* Sr₂₄Hf₃TcO₃₂ (Pm3̄m): DFT-r2SCAN compression modulus 94 GPa
* SrGe3 (P63/mmc): DFT-r2SCAN net magnetization 0.00 μB/atom
* Ca2SiO4 (Fd-3m): DFT-HSE06 volume per atom 12.1 Å³ per atom [measured: Ca2SiO4 (P21/c): volume 12.32 Å³/atom (diffraction)]
* Pd₄Te₃Cl₄ (P1̄): DD-r²SCANH with spin-orbit coupling DD-r²SCANH direct–fundamental gap difference Eg,dir − Eg 0.22 eV
* Pt₆ZnSb (Fm3̄m), (311)-oriented surface: DFT-PBEsol surface energy σ 1.78 J m⁻²
* Pt₂Ge₅ (C2/c), interstitial Co atom: DFT-r2SCAN Co binding energy (one added atom) -0.41 eV, partial atomic volume of a single added Co atom 9.0 Å³, change in total magnetic moment of the cell on adding one Co atom 0.00 μ_B
* Li2AuSb (F-43m), compare: elements: DFT-PBEsol PBEsol equilibrium volume 17.23 Å³ per atom, PBEsol formation enthalpy ΔHf at 0 K -0.552 eV per atom [measured: volume 16.71 Å³/atom (diffraction)]
* Sc8Ni8P8H (Pm), no spin: DFT-r2SCAN theoretical density 5.35 g/cm^3, E_coh per atom 5.16 eV per atom, electronic DOS g(EF) 0.202 per eV per atom
* WAs₂Te₂O₁₀ (C2/c), (001)-oriented surface: DFT-r2SCAN (remark: on (001), next to O and Te) energy barrier for dissociating gaseous H₂ on the surface (r²SCAN) 1.224 eV, dissociative chemisorption energy of H₂ with fragments on neighbouring sites at the r²SCAN level 0.05 eV, energy of the H₂ dissociation transition state with the r2SCAN functional 1.22 eV
* Hf2Mn12P7 (P-6): DFT-r2SCAN compression modulus 103 GPa
* rock-salt ZrN (Fm3̄m), (111)-oriented surface: DFT-r2SCAN E_vac − EF 3.85 eV [measured: ZrN (Fm-3m): work function 3.9 eV]
* La₃MgAlS₇ (P6₃): a calculation of effective masses (r²SCAN on HSE06's structure, without spin-orbit coupling) absolute CBM offset between spin channels 0.00 eV, splitting between the lowest and next conduction bands at the conduction band minimum 0.41 eV, smallest energy separation to the next band among states near the valence band maximum 0.00 eV, smallest principal effective mass of holes 1.22 mₑ, maximum eigenvalue of the hole effective-mass tensor 1.36 mₑ, energy separation between the VBM and the opposite-spin valence band edge 0.00 eV